Simulation summary

Formula & Symmetry & System & measured & Functional & Remark & Result \\
\hline
Pb$_2$CGe & Pmn2$_1$, orthorhombic & - & - & PBEsol+D3 & - & computed E$_{gap}$ 0.00 eV \\
Ba$_2$ZnBiSb & Ima2, orthorhombic & +2.4% (100) biaxial strain & - & DFT-PBE & - & maximum first-shell Bi–neighbour separation r$_{max}$ 2.906 Å; strain perpendicular to the (100) plane -1.034 % \\
CuH$_4$CoO$_4$ & P$\bar{1}$, triclinic & -1.6% [100] uniaxial strain & - & rVV10 & - & lattice parameter a 3.249 Å; cell parameter along the b axis 4.641 Å; cell parameter along the c axis 5.532 Å; density ρ 3.836 g/cm³; avg. NN distance r$_{NN}$ 1.189 Å; minimum first-shell distance around Cu 1.995 Å \\
MnZrO$_3$ & R3c, rhombohedral & - & - & DFT-r2SCAN & not the ground state; doubtful & directionally averaged hole effective mass (harmonic mean) 2.592 m_0 \\
Bi2Te3-type In$_2$Te$_3$ & - & +2.4% (0001) biaxial strain & - & PBE+D3(BJ) & - & DOS within ~0.2 eV of E$_F$ 0.290 states/eV per atom; E(ε) − E(0) 7.742 meV per atom; direction-averaged in-plane stress σ$_{ip}$ (positive for tension) 1.642 GPa \\
GeSiO$_4$ & P2$_1$/c, monoclinic & - & - & DFT-r2SCAN & doubtful: the differences between the cells may be largely numerical noise or rounding & directionally averaged hole effective mass (harmonic mean) 1.299 m_0 \\
LiCaN & Pnma, orthorhombic & (001) in-plane biaxial strain of +2%, no out-of-plane cell relaxation & - & DFT-PBEsol & - & ε(0) 13.7 \\
NaLiTa$_2$O$_6$ & R32, rhombohedral & - & - & HSE06@PBE & - & computed E$_g$^dir 4.923 eV \\
LaVO$_3$ & Pnma, orthorhombic & ↑↓↑↓ spin stacking of (001) planes & LaVO3 (Pnma): volume 12.08 Å³/atom (diffraction) & DFT-PBE & - & cell volume per atom 12.1 Å³/atom \\
Mo$_3$VS$_8$ & P$\bar{6}$m2, hexagonal & - & - & DFT-PBE & - & DOS within ~0.4 eV of E$_F$ 0.161 states/eV per atom; spin polarization ratio near the Fermi energy -19.57 %; largest on-site spin moment 0.602 Bohr magnetons \\
NbSSe & P6$_3$mc, hexagonal & - & - & PBE+D3(BJ) & - & cell volume per atom 20.0 Å³/atom \\
C14 TiMn$_2$ & - & -2.4% (0001) biaxial strain & unstrained TiMn2 (P63/mmc): volume 13.38 Å³/atom (diffraction) & MACE-MPA-0 (machine-learned potential) & - & cell volume per atom 12.4 Å³/atom \\
MgHgI$_4$ & P$\bar{4}$m2, tetragonal & +1.5% (001) biaxial strain & - & PBE+D3(BJ) & - & strain perpendicular to the (001) plane -2.007 % \\
InBSb2 & R3m & - & - & DFT-PBEsol & - & cell volume per atom 25.6 Å³/atom \\
YSc$_6$InN$_8$ & Pm, monoclinic & - & - & DFT-PBE & - & computed E$_{gap}$ 0.23 eV \\
2H-WS$_2$ & P6$_3$/mmc, hexagonal & - & volume 17.68 Å³/atom (diffraction) & r²SCAN+rVV10 & - & cell volume per atom 18.1 Å³/atom \\